At the PBEsol level, hexagonal As2Cd4Se [P-6m2] shows a near-Fermi-level density of states (DOS, window half-width ≈ 0.2 eV) of 0.085 states/eV per atom.
At the HSE06@PBE level, an ultrathin sheet of PtSSe shows a calculated bandgap energy of 2.2 eV.
According to PBE, monoclinic GeO6SiSn [P2] has a me* of 0.49 mₑ.
At the MACE-MPA-0 (machine-learned potential) level, trigonal AlAsGa3Sb3 [P3m1] (biaxially strained by -1% in the (10-10) plane) shows an average volume per atom of 28 Å³/atom.
At the PBEsol level, trigonal HfN6Nb2Ti2Zr [P3m1] (biaxially strained by -2.4% in the (0001) plane) shows a strain along the (0001) plane normal of 2.195 %.
At the r2SCAN level, HfGe4SiN8 [R3m] (+0.8% biaxial strain in the (10-10) plane) shows an average volume per atom of 10 Å³/atom.
At the r2SCAN level, monoclinic zirconium tantalum carbide ZrTa2C3 [P2_1/m] shows an enthalpy of formation of -0.9 eV/atom.
Experiment gives unstrained InP (sphalerite, F-43m) a band gap of 1.35 eV (at Γ). According to HSE06@PBE, ZB InP (biaxially strained by +0.5% in the (001) plane) has a calculated bandgap energy of 1.0 eV.
At the MACE-MPA-0 (machine-learned potential) level, tetragonal sodium zinc germanide NaZn2Ge2 [I4/mmm] shows an average volume per atom of 20 Å³/atom.
At the PBEsol level, Sn4S2TeSe [Pm] (at 1.5 GPa) shows an average volume per atom of 25 Å³/atom.
At the PBE level, orthorhombic CNTa2 [Pmma] shows a ρ of 14.52 g cm⁻³, a mean nearest-neighbour distance of 2.188 angstrom, a lattice parameter along the a axis of 6.300 angstrom, a length of lattice vector b of 3.148 angstrom and a c of 8.944 angstrom.
In the lab, Cs2F6Si (Fm-3m) shows a refractive index of 1.391 (cubic, at 589 nm). At the PBEsol level, cubic Cs2F6Si [Fm-3m] shows a min. optical phonon freq. at Γ (imag. as negative) of 61.08 cm⁻¹, a mean high-frequency relative permittivity of 2.055, an orientationally averaged refractive index in the long-wavelength limit of 1.433 and a linear birefringence (e-ray index minus o-ray index) of 0.000.
According to PET-OMAD-S (machine-learned potential), ZrMo3N4 [P-3m1] has a polycrystalline shear modulus in the Voigt-Reuss-Hill approximation of 204.6 GPa, an isotropic Young's modulus in the Voigt–Reuss–Hill (VRH) scheme of 504.6 GPa, a C11 of 504.7 GPa, a C12 of 186.4 GPa, a C13 of 200.2 GPa and a C33 of 680.4 GPa.
According to PBE0, rhombohedral BrCuHLi [R3m] has a calculated minimum direct energy gap of 4.532 eV.
According to PBE, monoclinic lead tin telluride Pb4Sn3Te7 [C2/m] has a direction-averaged hole mass mh (harmonic mean) of 0.088 mₑ.
In the lab, Bi0.5Na0.5TiO3 (rhombohedral perovskite, R3c) at ambient pressure shows a band gap of 3.3 eV. According to HSEsol, orthorhombic sodium bismuth titanium oxide NaBiTi2O6 [Cmm2] (pressure: 4 GPa) has a calculated minimum direct energy gap of 3.984 eV.
At the LDA level, cubic cesium sodium aluminum fluoride Cs2NaAlF6 [Fm-3m] shows a B0 of 55 GPa.
At the PBE level, trigonal indium scandium nitride InScN2 [P3m1] (fixed InGaN2 cell) shows a me* of 0.24 mₑ.
According to r2SCAN, monoclinic CLaN [C2/m] has an enthalpy of formation of -0.7 eV/atom.
At the PBE+D3(BJ) level, hexagonal niobium molybdenum rhenium sulfide NbMo2ReS8 [P-6m2] (biaxially strained by -0.8% in the (0001) plane) shows an average volume per atom of 17 Å³/atom.
According to PBEsol, hexagonal CSi [P6_3/mmc] has a near-Fermi-level density of states (DOS, window half-width ≈ 0.2 eV) of 0.117 states/eV per atom and a total energy with respect to the R3m structure of 708.0 meV/atom.
At the PBE level, MgGeO3 [C2/m] (-3% biaxial strain in the (001) plane) (remark: doubtful) shows a direction-averaged hole mass mh (harmonic mean) of 4.038 mₑ.
According to PBEsol, monoclinic zirconium titanium nitride Zr3Ti4N7 [C2/m] (remark: without LO-TO splitting) has a top zone-centre optical mode of 632 cm⁻¹.
According to PBE, Zn2GeSiN4 [Pc] has a shortest Zn nearest-neighbour distance of 2.034 angstrom and a maximum first-shell bond length around zinc of 2.110 angstrom.
Measurements on BAs (zincblende, F-43m) at ambient pressure find a band gap of 1.82 eV. According to rev-vdW-DF2, BAs [P63/mmc] (at 3 GPa) has a calculated bandgap energy of 0.0 eV.
According to PBE, tetragonal gallium aluminum phosphide GaAlP2 [P-4m2] has a lattice parameter along the a axis of 3.896 angstrom, a c of 10.99 angstrom, a ρ of 3.157 g cm⁻³, a mean nearest-neighbour distance of 2.382 angstrom, a shortest Ga nearest-neighbour distance of 2.384 angstrom and a maximum first-shell bond length around gallium of 2.388 angstrom.
At the PET-OMat-S (machine-learned potential) level, rhombohedral As2Ga4InSb3 [R3m] (remark: without LO-TO splitting) shows a top zone-centre optical mode of 240 cm⁻¹.
At the EAM (force field) level, trigonal AgCu intermetallic [P3m1] (biaxially strained by -2.25% in the (11-20) plane) shows an average volume per atom of 14 Å³/atom.
According to PET-OMat-S (machine-learned potential), rhombohedral Ge3In4O14Si [R-3m] (uniaxially strained by -1% along [1-100]) has an E(ε) − E(0) of 0.615 meV/atom and a uniaxial stress (+ tensile, − compressive) of -1.881 GPa.
According to PBE+D3(BJ), trigonal Ga2SeTe [P3m1] (biaxially strained by +1.6% in the (0001) plane) (remark: without LO-TO splitting) has a top zone-centre optical mode of 287 cm⁻¹.
At the PBE level, HfGeSi4N8 [I-4] shows a calculated minimum direct energy gap of 2.591 eV.
According to LDA, orthorhombic GeSi11 [Pmm2] has a direction-averaged hole mass mh (harmonic mean) of 0.206 mₑ.